First-principles data

Task: estimate the HSE06 result for Ru2NiSnSi2 (P4/mmm).
Answer: energy of formation -0.44 eV per atom

Task: estimate the RPA@r2SCAN result for SrGeP2O8 (C2/m).
Answer: energy of formation -2.55 eV per atom

Task: estimate the MS1 result for Sr2Pd3ZnGe4 (P-4m2).
Answer: energy of formation -0.68 eV per atom

Task: estimate the MACE-MPA-0 (machine-learned potential) result for RbTlLi2Cd2Te4 (C222).
Answer: energy of formation -0.74 eV per atom

Q: What does BEEF-vdW give for MoNiAg2Al6 (Amm2) (at 9 GPa)?
A: The density of states within about 0.2 eV of the Fermi level is 0.309 states/eV per atom.

Q: What does r2SCAN give for ScAgCuAl (F-43m)?
A: The energy of formation is -0.35 eV per atom.

Task: estimate the r2SCAN result for AuAg2Sn4 (C2/m) (-3% biaxial strain in the (001) plane).
Answer: density of states within about 0.2 eV of the Fermi level 0.361 states/eV per atom, energy relative to the unstrained cell 12.64 meV/atom and mean in-plane stress, positive in tension -2.415 GPa

Q: What does GFN1-xTB (tight binding) give for W4S3Se5 (Pm) (-1.6% biaxial strain in the (001) plane) (remark: doubtful: it relaxed to a cell whose proportions differ from the given one's by over 8%)?
A: The mean electron mass is 0.54 electron masses.

Task: estimate the PBEsol+DMFT result for ScIrCoSi (F-43m).
Answer: largest lasting moment of a d shell in the paramagnet 0.744 μB, largest instantaneous moment of a d shell 1.505 μB and mass enhancement of the quasiparticles 2.364

Q: What does SevenNet-0+D3(BJ) (machine-learned potential) give for ZrGeO4 (C2/m)?
A: The bulk modulus is 131 GPa.
Experiment gives ZrGeO4 (I41/a) a bulk modulus of 238 GPa (high-pressure angle-dispersive powder X-ray diffraction).

Q: What does GFN1-xTB (tight binding) give for Nb8Re (I4/mmm)?
A: The bulk modulus is 100 GPa.

Task: estimate the rigid-ion Morse (force field) result for zinc metatitanate (ZnTiO3) (R-3) (R-3 order with 38% unlike pairs).
Answer: volume 10.5 Å³ per atom

Q: What does HSE06 give for NaHgPbSb (F-43m) (remark: doubtful: it includes the strain energy of another functional's geometry)?
A: The energy of formation is -0.18 eV per atom.

Task: estimate the MS1 result for Mg3CdHf4Co6 (Pm).
Answer: density of states within about 0.4 eV of the Fermi level 0.793 states/eV per atom

Q: What does PET-MAD-S 1.6 (machine-learned potential) give for K3BSb2 (C2/c)?
A: The bulk modulus is 15 GPa.

Q: What does PBEsol give for In5Ga2PSb6 (R3m) (-1% biaxial strain in the (0001) plane)?
A: The energy relative to the unstrained cell is 1.996 meV/atom and the mean in-plane stress, positive in tension is -0.998 GPa.

Q: What does HSE06 give for Li2PbSnS2Se2 (P2) (-0.75% biaxial strain in the (001) plane)?
A: The theoretical smallest direct gap is 2.779 eV, the energy relative to the unstrained cell is 0.416 meV/atom and the mean in-plane stress, positive in tension is -0.322 GPa.

Task: estimate the r2SCAN result for Hg4MnSe4Te (I-4).
Answer: net moment 0.50 μB per atom

Q: What does SevenNet-l3i5 (machine-learned potential) give for NaLiHfTeO6 (R3)?
A: The lowest optical phonon at the zone centre (negative if imaginary) is 106.7 cm⁻¹.

Q: What does r2SCAN give for 1T-TiS2 (P-3m1) (+2% uniaxial strain along [0001], other dimensions held) (remark: doubtful: the gap is so narrow that the bands may be crossed or inverted)?
A: The theoretical band gap is 0.14 eV.
Experimentally, unstrained TiS2 (P-3m1) has a band gap of 0.2 eV (approximate, degenerate semiconductor).

Q: What does mTASK give for Ne (Fm-3m) (at 4 GPa)?
A: The mean electron mass is 0.73 electron masses.
Experiment gives Ne (solid, Fm-3m) at ambient pressure an electron mass of 0.5 m_e (from Wannier series of Xe impurity, impurity exciton spectra).

Task: estimate the PBEsol result for BaMnAs (P4/nmm) (on the lattice of BaMnP).
Answer: mean distance to the nearest neighbour 2.632 Å and mean distance from the As site to its 4 nearest neighbours 2.380 Å

Q: What does MS-PBEl give for SrCrFeP2 (I-4m2)?
A: The energy of formation is -0.67 eV per atom.

Task: estimate the HSE06 result for CdAuP (P6_3/mmc).
Answer: theoretical band gap 0.00 eV

Q: What does LDA give for Al8SiCN4S2 (Amm2) (-4.5% uniaxial strain along [100])?
A: The density of states within about 0.4 eV of the Fermi level is 0.125 states/eV per atom.

Task: estimate the vdW-DF3-opt2 result for Na4CsH5 (R-3m) (remark: doubtful: it includes the strain energy of another functional's geometry).
Answer: energy of formation -0.22 eV per atom

Task: estimate the PBEsol result for Lu6TeSSe (Cm).
Answer: energy of formation -0.96 eV per atom

Q: What does GLLB-SC give for InS (Pnnm) (+3% uniaxial strain along [100], other dimensions held) (remark: doubtful)?
A: The hole mass (harmonic mean over directions) is 0.784 m_e.

Q: What does r2SCAN give for WP (I41/amd)?
A: The density is 11.97 g/cm³, the mean distance to the nearest neighbour is 2.466 Å, the lattice constant a is 3.183 Å, the lattice constant c is 23.53 Å and the mean distance from the P site to its 2 nearest neighbours is 2.466 Å.
Measurements on WP (MnP type, Pnma) find a density of 12.06 g/cm³ (direct density measurement).

Task: estimate the SCAN+rVV10 result for a 2D slab of Sn4Se3Te (+1.5% biaxial strain in its plane).
Answer: mean electron mass 0.18 electron masses

Task: estimate the PBEsol result for VCo4Ga3 (Cmcm) (at 2.5 GPa).
Answer: volume 11.3 Å³ per atom

Task: estimate the HSE06 result for Sr2Os4GeP3 (Amm2) (at 12 GPa).
Answer: theoretical band gap 0.00 eV